Calculated properties

A Rb dopant on a Cs site (Rb_{Cs}) in tetragonal KCsCl2F2 [#107] (sublattice concentration 1/5) was studied in HSE06, where its computed widest band gap in the vicinity of the Fermi level equals 4.677 eV and its computed energy separation between the highest filled and lowest empty states equals 4.677 eV.
Within HSE06, tetragonal TaNa2RbSe4 [#121] is found to have a computed widest band gap in the vicinity of the Fermi level of 2.892 eV and a computed energy separation between the highest filled and lowest empty states of 2.892 eV.
Within HISS, a Na dopant on a Ca site (Na_{Ca}) in a sheet of TlCaBr3 (sublattice concentration 1/6) is found to have a computed widest band gap in the vicinity of the Fermi level of 3.277 eV, a computed energy separation between the highest filled and lowest empty states of 1.149 eV, a net spin magnetisation per cell of 1 μ_B and a highest spin moment of any atom of 0.299 μ_B.
A Lu dopant on a Bi site (Lu_{Bi}) in skippenite (Bi2Se2Te) [#166] (x_Lu = 25%) was studied in HISS+SOC, where its computed widest band gap in the vicinity of the Fermi level equals 0.649 eV and its computed energy separation between the highest filled and lowest empty states equals 0.649 eV. Measurements on undoped Bi2Se2Te (alloy, R-3m) find a band gap of 0.25 eV (ARPES at 10-80 K).
Ge substituting for P in Ag2CuPSe4 [I-4] (1 in 5) was studied in r2SCAN, where its computed widest band gap in the vicinity of the Fermi level equals 0.571 eV and its computed energy separation between the highest filled and lowest empty states equals 0.000 eV.
orthorhombic sodium aurate [#63] was studied in HLE16, where its computed widest band gap in the vicinity of the Fermi level equals 1.283 eV and its computed energy separation between the highest filled and lowest empty states equals 1.283 eV.
orthorhombic PtCuCaO4 [#74] was studied in LC-ωPBE, where its computed widest band gap in the vicinity of the Fermi level equals 8.199 eV, its computed energy separation between the highest filled and lowest empty states equals 8.199 eV and its highest spin moment of any atom equals 0.714 μ_B.
monoclinic Pb6Se5Te [#12] was studied in LAK, where its computed widest band gap in the vicinity of the Fermi level equals 1.018 eV and its computed energy separation between the highest filled and lowest empty states equals 1.018 eV.
A neutral Al vacancy defect (Vac_{Al}) in cubic Al6GaBN8 [#216] (32 atoms per supercell) was studied in HSE06 (remark: doubtful: the moment doesn't fit the electron count, so bands are partly filled on this k-mesh), where its computed widest band gap in the vicinity of the Fermi level equals 2.121 eV, its computed energy separation between the highest filled and lowest empty states equals 0.000 eV, its net spin magnetisation per cell equals 0.500 μ_B and its highest spin moment of any atom equals 0.447 μ_B.
A Zn dopant on a Cu site (Zn_{Cu}) in chalcopyrite CuBSe2 [#122] (sublattice concentration 1/10) was studied in HSE06, where its computed widest band gap in the vicinity of the Fermi level equals 2.320 eV and its computed energy separation between the highest filled and lowest empty states equals 0.000 eV.
A P dopant on a Te site (P_{Te}) in monoclinic SnAg2Se2Te [#8] (sublattice concentration 1/6) was studied in r2SCAN, where its computed widest band gap in the vicinity of the Fermi level equals 0.319 eV and its computed energy separation between the highest filled and lowest empty states equals 0.000 eV.
A Hg dopant on an Ag site (Hg_{Ag}) (site 2 of 2) in tetragonal Ag5LaF8 [#119] (x_Hg = 10%) was studied in HSE06, where its computed widest band gap in the vicinity of the Fermi level equals 1.673 eV and its computed energy separation between the highest filled and lowest empty states equals 0.000 eV.
Within TPSSh, beta-silicon carbide is found to have a computed widest band gap in the vicinity of the Fermi level of 1.938 eV and a computed energy separation between the highest filled and lowest empty states of 1.938 eV. Experimentally, SiC (F-43m) has a band gap of 2.2 eV (β (cubic, diamond-type)).
A neutral Na-on-Ag antisite in Na2AgAsS4 [I-4] (32-atom cell) was studied in HSE06, where its computed widest band gap in the vicinity of the Fermi level equals 2.257 eV and its computed energy separation between the highest filled and lowest empty states equals 2.257 eV.
A neutral Cs vacancy defect (Vac_{Cs}) (8-fold site) in triclinic Cs2PSe5 [#2] (32 atoms per supercell) was studied in LDA, where its computed widest band gap in the vicinity of the Fermi level equals 1.454 eV and its computed energy separation between the highest filled and lowest empty states equals 0.000 eV.
A Te dopant on a S site (Te_{S}) in tetragonal ZnCdSSe [#115] (sublattice concentration 1/8) was studied in SG4, where its computed widest band gap in the vicinity of the Fermi level equals 0.905 eV and its computed energy separation between the highest filled and lowest empty states equals 0.905 eV. Experiment gives Cd0.5Zn0.5S0.5Se0.5 (wurtzite, P63mc) a band gap of 2.45 eV (film, 300 K, optical transmission).
Within r2SCAN+rVV10, a Pb dopant on a Ga site (Pb_{Ga}) in tetragonal GaZn2AgSe4 [#121] (sublattice concentration 1/4) is found to have a computed widest band gap in the vicinity of the Fermi level of 0.552 eV and a computed energy separation between the highest filled and lowest empty states of 0.000 eV.
Within HSE06, a Li dopant on a Cd site (Li_{Cd}) (site 2 of 3) in monoclinic Cd3PCl3 [#6] (sublattice concentration 1/12) (remark: doubtful: the run may have ended in a false, metastable or unconverged electronic or spin state) is found to have a computed widest band gap in the vicinity of the Fermi level of 1.655 eV, a net spin magnetisation per cell of 0.000 μ_B and a highest spin moment of any atom of 0.000 μ_B. When undoped Cd3PCl3 (phase not stated) is measured, the optical gap is 2.7 eV (UV-visible absorption).
Si2N2O [Cmc21] was studied in MS-B86bl, where its computed widest band gap in the vicinity of the Fermi level equals 5.678 eV and its computed energy separation between the highest filled and lowest empty states equals 5.678 eV.
An As dopant on an O site (As_{O}) (site 4 of 4) in triclinic MgNa2H4S2O8 [#2] (sublattice concentration 1/16) was studied in rev-vdW-DF2, where its computed widest band gap in the vicinity of the Fermi level equals 2.126 eV and its computed energy separation between the highest filled and lowest empty states equals 0.565 eV.
A neutral He interstitial in Ba2ZrS2Te2 [I4/mmm] (35-atom cell) was studied in r2SCAN0, where its computed widest band gap in the vicinity of the Fermi level equals 1.472 eV and its computed energy separation between the highest filled and lowest empty states equals 1.472 eV.
Within r2SCAN+rVV10, orthorhombic BiSbTe3 [#31] is found to have a computed widest band gap in the vicinity of the Fermi level of 0.631 eV and a computed energy separation between the highest filled and lowest empty states of 0.631 eV.
A neutral Ge antisite on the S site (Ge_{S}) in rhombohedral Ge4SSeTe2 [#160] (32 atoms per supercell) was studied in TASK, where its computed widest band gap in the vicinity of the Fermi level equals 0.275 eV and its computed energy separation between the highest filled and lowest empty states equals 0.000 eV.
hexagonal MoSeTe [#186] was studied in HSE06, where its computed widest band gap in the vicinity of the Fermi level equals 1.156 eV and its computed energy separation between the highest filled and lowest empty states equals 1.156 eV.